Computed values

HfZr3O8 [P-4m2], -3% uniaxial strain along [110] by PBEsol → mean atomic volume 10.9 Å³/atom
CuPt-type InGaAs2 by PET-OMAD-S (machine-learned potential) → mean atomic volume 25.5 Å³/atom
SnSi3 [P3m1], at 1.5 GPa by PET-MAD-S 1.6 (machine-learned potential) → mean atomic volume 22.9 Å³/atom
Al3GaTe4 [I422] by LDA → mean atomic volume 26.5 Å³/atom
NiAl6 [R-3m], biaxially strained by -1.2% in the (0001) plane by SevenNet-l3i5 (machine-learned potential) → mean atomic volume 15.1 Å³/atom
Pb3SSe2 [P-3m1] by PBEsol → mean atomic volume 27.5 Å³/atom
LuAuSn [P63mc] by WC → mean atomic volume 22.3 Å³/atom [experiment: LuAuSn (F-43m): volume 23.58 Å³/atom (diffraction)]
Si3C5 [P-43m] by rSCAN → mean atomic volume 9.2 Å³/atom
CuPt-ordered Ga2AsSb [R3m] by PET-MAD-S 1.6 (machine-learned potential) → mean atomic volume 25.8 Å³/atom
rock-salt ZrN [Fm-3m] by LDA → mean atomic volume 11.5 Å³/atom [experiment: volume 11.99 Å³/atom (diffraction)]
AgInSSe [I212121] by MACE-MPA-0 (machine-learned potential) → mean atomic volume 27.2 Å³/atom
silicon(IV) oxide [Ama2], biaxially strained by +2% in the (100) plane by Vashishta (force field) → mean atomic volume 15.1 Å³/atom [experiment: unstrained SiO2 (P3221): volume 13.03 Å³/atom (diffraction)]
Au2IBr [I41md] by PBE+D3(BJ) → mean atomic volume 30.9 Å³/atom
CoCu [C2/m] by PBE → mean atomic volume 11.5 Å³/atom
GaAl2As3 [P3m1], biaxially strained by -2% in the (11-20) plane by PET-OMAD-S (machine-learned potential) → mean atomic volume 22.2 Å³/atom
W6C5 [C2/m], uniaxial strain ∥ [100]: +1.5% by SevenNet-0 (machine-learned potential) → mean atomic volume 11.2 Å³/atom
SnGe [Pmma], uniaxial strain ∥ [100]: +1.6% by PET-OMAD-S (machine-learned potential) → mean atomic volume 28.8 Å³/atom
Rb2BrI [P4/mmm] by r2SCAN → mean atomic volume 46.5 Å³/atom
SnMoS3Se [P3m1], at a pressure of 1.5 GPa by rVV10 → mean atomic volume 21.2 Å³/atom
Zr2Ti2NbN5 [Immm], biaxially strained by +1.5% in the (100) plane by r2SCAN → mean atomic volume 11.1 Å³/atom
PtPdGe2 [P21/m], +3% uniaxial strain along [010] by PBEsol → mean atomic volume 16.1 Å³/atom
Ta2O5 [Cmmm], -1% biaxial strain in the (001) plane by PBEsol → mean atomic volume 13.6 Å³/atom [experiment: unstrained Ta2O5 (Pmmm): volume 12.73 Å³/atom (diffraction)]
Pb2HfRuO6 [Fm-3m] by MACE-MPA-0 (machine-learned potential) → mean atomic volume 13.6 Å³/atom
AuTe2Cl [Cmcm], at a pressure of 0.5 GPa by PBEsol → mean atomic volume 25.9 Å³/atom [experiment: AuTe2Cl (Cmcm) at ambient pressure: volume 26.16 Å³/atom (diffraction)]